Simulation summary

optB86b-vdW predicts that beta-magnesium molybdate in C2/m, monoclinic has a lattice constant a of 10.325 Å, a lattice constant b of 9.318 Å, a lattice constant c of 7.067 Å and a cell angle β of 107.01 degrees.

r2SCAN+U gives mullite-type Fe₄Bi₂O₉ a lattice constant a of 8.036 Å, a lattice constant b of 8.462 Å and a lattice constant c of 6.036 Å. Experiment gives it a = 7.94, b = 8.44, c = 6.01 Å (diffraction, on the paper's own axes).

HSEsol gives beta-yttrium fluoride a lattice constant a of 6.322 Å, a lattice constant b of 6.803 Å and a lattice constant c of 4.333 Å. Experiment gives it a = 6.353, b = 6.85, c = 4.393 Å (diffraction, on the paper's own axes).

rev-vdW-DF2 gives MoPt2-type Pt₂V a lattice constant a of 2.731 Å, a lattice constant b of 3.798 Å and a lattice constant c of 8.377 Å. In the lab, it shows a = 2.724, b = 8.302 Å (X-ray powder diffraction, on the paper's own axes).